Computed values

| Compound | Space group | experimental value | Theory | Result |
|---|---|---|---|---|
| LaSr2N2Cl | P-3m1 | - | HSE06 | calculated direct band gap 2.02 eV |
| Ti16Ge8O47Te | P1 | - | HSE06 | calculated direct band gap 3.76 eV; calculated band gap in the presence of spin-orbit coupling 3.74 eV; D_calc 2.58 g/cc; energy relative to competing phases 60 meV/atom |
| WMoSe2S2 | P3m1 | WMoSe2S2 (alloy, P63/mmc): optical gap = 1.74 eV (nanostructure, UV-Vis absorbance) | HSE06 | calculated direct band gap 1.80 eV; calculated band gap in the presence of spin-orbit coupling 1.31 eV |
| Cu2CdSnS4 | I-4 | Cu2CdSnS4 (I-42m): band gap = 1.38 eV, band gap = 1.45 eV | HSE06 | calculated direct band gap 1.07 eV; calculated band gap in the presence of spin-orbit coupling 1.06 eV |